DFT results

Task: estimate the hybrid DFT (HSE06) result for ordered Mg0.4Hg0.2Zn0.4Te [R3m, No. 160].
Answer: volume per atom 32 Å^3/atom

Task: estimate the DFT (PBEsol) result for SnTaNbS6 [Cm, No. 8].
Answer: volume per atom 23 Å^3/atom

Task: estimate the DFT (r2SCAN) result for Ti3MoAl2 [P4/mmm, No. 123].
Answer: E_form -0.4 eV atom⁻¹

Task: estimate the DFT (PBEsol) result for NaScCuAgCl6 [R3, No. 146].
Answer: E_form -1.4 eV atom⁻¹

Task: estimate the AM05 result for BaMg6Al2 [P4/mmm].
Answer: DOS within ~0.2 eV of EF 0.415 states/eV per atom

Q: What does HSEsol give for CaTi2Pt2 [I4/mmm, No. 139] (remark: without LO-TO splitting)?
A: The ω_max(Γ) is 313 cm^-1.

Task: estimate the DFT (r2SCAN) result for Pd3Nb2O8 [P-1, No. 2].
Answer: mass per unit volume 6.046 g/cm3, mean distance to the closest neighbouring atom 1.943 Å, lattice constant a 5.123 Å, b-axis lattice constant 5.556 Å, c lattice constant 6.597 Å and ⟨d⟩ from the Pd site to its 4 NNs 2.027 Å

Task: estimate the DFT (PBEsol) result for SrHN [Cmcm] (remark: without LO-TO splitting).
Answer: ω_max(Γ) 3207 cm^-1

Q: What does DFT (r2SCAN) give for Pt3Pd2 [P-3m1, No. 164] (lattice fixed to that of Pt3Au2) (remark: without LO-TO splitting)?
A: The ω_max(Γ) is 161 cm^-1.

Task: estimate the PET-OMat-S (machine-learned potential) result for Y4Fe4B3C [I4mm, No. 107] (remark: doubtful: it relaxed to a cell whose proportions differ from the given one's by over 8%).
Answer: E_form -0.4 eV atom⁻¹

Task: estimate the DFT (r2SCAN) result for Sn6PbSi3 [R3m].
Answer: E_form 0.2 eV atom⁻¹

Q: What does DFT (r2SCAN) give for Fr2LuAgI3Br3 [Fmm2, No. 42]?
A: The E_form is -1.7 eV atom⁻¹.

Q: What does hybrid DFT (HSE06) give for CuSn2 [C2/m] (on the lattice of AgSn2)?
A: The DOS within ~0.2 eV of EF is 0.379 states/eV per atom.

Task: estimate the hybrid DFT (HSE06) result for ordered ZnGe0.5Si0.5Sb2 [I-4, No. 82].
Answer: theoretical band gap 0.7 eV

Q: What does BEEF-vdW give for TaMo3Se7Te [P3m1, No. 156] (at 1.5 GPa)?
A: The volume per atom is 22 Å^3/atom.

Task: estimate the DFT (PBEsol) result for aluminium oxide [C2/m, No. 12].
Answer: theoretical minimum direct band gap 4.538 eV
In experiments on Al2O3 (R-3c), the band gap is 9.6 eV (XPS valence edge plus core-level electron energy loss onset).

Task: estimate the DD-r2SCANH result for LiAgIn2S4 [I-4, No. 82].
Answer: theoretical band gap 2.9 eV

Q: What does vdW-DF-C09 give for LaBN2 [R-3m] (remark: doubtful)?
A: The mh* (harmonic average over directions) is 0.769 m_0.

Task: estimate the DFT (PBEsol) result for SrAg2SeTe [P3m1, No. 156] (remark: doubtful: the gap is so narrow that the bands may be inverted).
Answer: electron band mass 0.07 m_0

Q: What does vdW-DF3-opt2 give for tantalum monohydride [Cccm, No. 66]?
A: The E_form is -0.2 eV atom⁻¹.

Task: estimate the DFT (r2SCAN) result for ordered Sc0.25In0.5Al0.25N [R3m, No. 160] ((0001) biaxial strain, ε = -1%).
Answer: volume per atom 11 Å^3/atom

Task: estimate the DFT (PBEsol) result for CuIn2AsSe2 [I-4m2, No. 119] ((001) biaxial strain, ε = +1.5%).
Answer: elastic strain energy 2.181 meV atom⁻¹ and avg. in-plane stress (+ = tension) 0.941 GPa

Task: estimate the PET-OMat-S (machine-learned potential) result for Cu3AsTe4 [I-42m] (remark: metallic, and in good metals electrons carry most of the heat; the lattice part leaves out scattering by electrons, so may be too high).
Answer: lowest optical phonon frequency at Γ (imaginary shown as negative) 51.32 cm^-1, average κL at 300 K 4.168 W/m-K, κ_lat ⊥ c at 300 K 4.494 W/m-K, c-axis lattice thermal conductivity at 300 K 3.517 W/m-K and direction-averaged lattice contribution to the thermal conductivity at 300 K with every element isotopically pure 4.226 W/m-K
As measured, Cu3AsTe4 (phase not stated) has a thermal conductivity of 5.9 W/(m K) (300 K).

Q: What does PBE0+SOC give for RbCdSbBr3Cl3 [P1]?
A: The volume per atom is 36 Å^3/atom.

Task: estimate the DFT (PBEsol) result for InSnSb [P63mc, No. 186] (-1.2% [0001] uniaxial strain) (remark: without LO-TO splitting).
Answer: ω_max(Γ) 133 cm^-1

Q: What does DFT (r2SCAN) give for TaRhCu2 [I4/mmm]?
A: The ρλ perpendicular to the c-axis is 7.663 10⁻¹⁶ Ω m² and the ρ0λ along c is 34.67 10⁻¹⁶ Ω m².

Q: What does PET-OMAD-S (machine-learned potential) give for ordered Ba0.5Ca0.5AgP [P-3m1, No. 164]?
A: The C44 is 33.43 GPa, the Poisson's ratio (Voigt–Reuss–Hill average) is 0.259, the polycrystalline longitudinal sound velocity is 4.384 km s⁻¹, the S-wave velocity of the polycrystalline material is 2.502 km s⁻¹ and the Debye temperature from elastic constants is 293.4 K.

Q: What does TM give for InAl3N3Sb [P3m1, No. 156] (remark: doubtful: it includes the strain energy of another functional's geometry)?
A: The E_form is -0.9 eV atom⁻¹.

Q: What does hybrid DFT (HSE06) give for VMnZn [I4mm]?
A: The bulk modulus is 174 GPa.

Q: What does rVV10 give for hafnium tungstate [P-3m1, No. 164] ((0001) biaxial strain, ε = -0.8%) (remark: doubtful: it relaxed to a cell whose proportions differ from the given one's by over 8%)?
A: The theoretical band gap is 3.7 eV.

Task: estimate the hybrid DFT (HSE06) result for CsCuAlF6 [C2].
Answer: lowest optical phonon frequency at Γ (imaginary shown as negative) 56.09 cm^-1

Q: What does r2SCAN+rVV10 give for RbScGeCl6 [P312] (-1.5% biaxial strain in the (10-10) plane)?
A: The elastic strain energy is 0.632 meV atom⁻¹ and the avg. in-plane stress (+ = tension) is -0.227 GPa.